silver aluminum ditelluride (Pmn2_1, No. 31) | MACE-MPA-0 (machine-learned potential) | volume 31.8 Å³ per atom [measured: AgAlTe2 (I-42d): volume = 29.31 Å³/atom (diffraction)]
BiTe2 (C2/m, No. 12) | DFT-PBEsol | volume 32.2 Å³ per atom
Al2NP (R3m), -0.8% biaxial strain in the (10-10) plane | r²SCAN+D3(BJ) | volume 14.6 Å³ per atom
Nb3WTi2C6 (P-3m1, No. 164) | DFT-HSE06 | volume 10.5 Å³ per atom
H8Co3P2O12 (P2_1/c, No. 14) | r²SCAN+rVV10 | volume 8.5 Å³ per atom
InAl2GaSb3As (Pm, No. 6) | DFT-PBEsol | volume 28.7 Å³ per atom
Ga2SnTe (I-42d) | DFT-r2SCAN | volume 29.9 Å³ per atom
Cs2LiInCl6 (Fm-3m) | DFT-PBEsol | volume 26.7 Å³ per atom [measured: Cs2LiInCl6 (R-3m): volume = 28.02 Å³/atom (diffraction)]